CaMgCu (I4mm) by PET-OMat-S (machine-learned potential) => bulk modulus 38 GPa
orthorhombic Ti2HfC3 (Immm) by HISS => bulk modulus 273 GPa
Mn2CoAl (F-43m), +4.5% shear strain between [110] and [001] by HSE06 => calculated band gap 0.00 eV
rhombohedral InGa3AlN5 (R3m) by PBEsol => hole mass (harmonic mean over directions) 0.488 m_e
monoclinic ZnHgTeSe (Cm) by HSE06 => formation energy -0.50 eV/atom
cubic Cs2RbInF6 (Fm-3m) by SevenNet-l3i5 (machine-learned potential) => volume 22.4 Å³/atom
tetragonal BaAl3Si (I4mm), at the lattice parameters of BaGa3Si by PBEsol => resistivity at 300 K 17.7 μΩ cm
zinc-blende ZnS (F-43m), +0.5% biaxial strain in the (111) plane by PET-OMat-S (machine-learned potential) => volume 20.3 Å³/atom [experiment: unstrained ZnS (F-43m): volume = 19.84 Å³/atom (diffraction)]
cubic TiMo2Pt (F-43m) by MACE-MPA-0 (machine-learned potential) => formation energy -0.25 eV/atom
orthorhombic Ir2NiCoAl4 (Cmmm) by AM05 => volume 12.4 Å³/atom
monoclinic Ba3SrZn2P2Sb2 (Pm) by r2SCAN (remark: doubtful: two programs disagree under PBEsol) => electron effective mass 0.58 m_e
rhombohedral In2Al2Sb3As (R3m) by PBEsol+SOC (remark: without LO-TO splitting) => highest zone-center phonon 345 cm-1
tetragonal HfNiCuSi2 (I-4m2) by HISS => calculated band gap 0.00 eV
rhombohedral Na2SnTeO6 (R3), +1% [0001] uniaxial strain by HSE06 => calculated band gap 4.44 eV
tetragonal LiTaN2 (I-42d) by DSH => calculated smallest direct gap 3.964 eV
orthorhombic Li3Sc3Ag3Al2Ga (Imm2) by PET-MAD-S 1.6 (machine-learned potential) => lowest optical phonon at the zone centre (negative if imaginary) 57.77 cm⁻¹
Y4N2Br5Cl (Cm) by PET-OMAD-S (machine-learned potential) => shear modulus (Hill average) 12.33 GPa, Young's modulus (Hill average) 30.15 GPa, highest zone-centre vibration of the computed cell 585.3 cm⁻¹, energy of mixing from Y2NCl3 and Y2NBr3 in the C2/m structure -1.423 meV/atom, Poisson's ratio (Hill average) 0.223, longitudinal speed of sound in a polycrystal 2.758 km/s
rhombohedral GaBiTe2 (R-3m) by PET-OMat-S (machine-learned potential) => elastic constant C44 30.64 GPa, Poisson's ratio (Hill average) 0.212, longitudinal speed of sound in a polycrystal 2.760 km/s, transverse speed of sound in a polycrystal 1.669 km/s, elastic Debye temperature 173.5 K
tetragonal HfPd6Zn (P4/mmm), +1.5% equibiaxial strain in (001) by SevenNet-0 (machine-learned potential) => energy relative to the unstrained cell 2.849 meV/atom, mean in-plane stress, positive in tension 1.868 GPa
tetragonal NbMoAg2Al4 (P-4m2), at the lattice parameters of NbMoCu2Al4 by PBEsol => resistivity from phonons at 300 K (in the basal plane) 38.17 μΩ cm, resistivity from phonons at 300 K (along c) 39.51 μΩ cm, electron-phonon coupling constant λ 0.547, electrons' mean free path at 300 K 4.202 nm
tetragonal WRhCu2 (P4/mmm) by SG4 => density of states within about 0.2 eV of the Fermi level 1.088 states/eV per atom, mean Fermi velocity 3.047 10⁵ m/s
orthorhombic Sr2OI2 (Ibam) by PBEsol => volume 30.7 Å³/atom [experiment: volume = 31.09 Å³/atom (173 K, diffraction)]
D03 Cu3Al, -1% equibiaxial strain in (111) by r2SCAN => density of states within about 0.2 eV of the Fermi level 0.252 states/eV per atom, mean Fermi velocity 12.24 10⁵ m/s, energy relative to the unstrained cell 2.714 meV/atom, mean in-plane stress, positive in tension -3.675 GPa
trigonal Sc2O2S (P-3m1), -4.5% [0001] uniaxial strain by DSH => calculated smallest direct gap 4.519 eV
monoclinic LaS2 (C2/m) by MGGAC => calculated smallest direct gap 3.074 eV
Cs5H3F2 (C2/m), +2.4% biaxial strain in the (001) plane, other dimensions held by PET-MAD-S 1.6 (machine-learned potential) => energy relative to the unstrained cell 3.454 meV/atom, mean in-plane stress, positive in tension 0.731 GPa
Mg2La2Au2Si3Ge (C2) by PBEsol => elastic Debye temperature 304.7 K
tetragonal Ru2AgNi (P4mm) by LDA => density of states within about 0.2 eV of the Fermi level 1.108 states/eV per atom, mean Fermi velocity 3.414 10⁵ m/s
monoclinic PbGe2Si5 (Cm), at the lattice parameters of Sn2PbSi5 by r2SCAN => mean distance to the nearest neighbour 2.486 Å, mean distance from the Ge site to its 4 nearest neighbours 2.562 Å
Ca3WO6 (P21/c), +1.2% biaxial strain in the (100) plane by r²SCAN+D3(BJ)-ATM => energy relative to the unstrained cell 2.829 meV/atom, mean in-plane stress, positive in tension 2.941 GPa
c-BN, under +2.25% shear between [110] and [001] by PBEsol => lowest optical phonon at the zone centre (negative if imaginary) 1016 cm⁻¹, mean lattice thermal conductivity at 300 K 837.4 W/(m K), mean lattice thermal conductivity at 300 K with a single isotope of each element 1767 W/(m K) [experiment: unstrained BN (cubic, F-43m): thermal conductivity = 748 W/(m K) (300 K)]
cubic Na3PTe4 (I-43m) by SevenNet-l3i5 (machine-learned potential) (remark: without LO-TO splitting) => highest zone-center phonon 324 cm-1